Task: estimate the PBE result for tetragonal Ga2AlP3 [No. 119] (remark: doubtful).
Answer: me* 0.39 m₀

Q: What does r²SCAN give for η2-AlCu (+3% equibiaxial strain in (001))?
A: The density of states within about 0.2 eV of the Fermi energy is 0.198 states/eV per atom and the half-trace of the in-plane stress tensor (compression negative) is 6.678 GPa.

Q: What does WC give for cubic arsenic [No. 221]?
A: The V/N is 19.7 A^3/atom.
Experiment gives As (R-3m) a volume of 21.33 Å³/atom (78 K, diffraction).

Q: What does r²SCAN give for IrO2 [P42/mnm] (+1% uniaxial strain along [001])?
A: The mean lateral strain ε_lat is -0.331 %.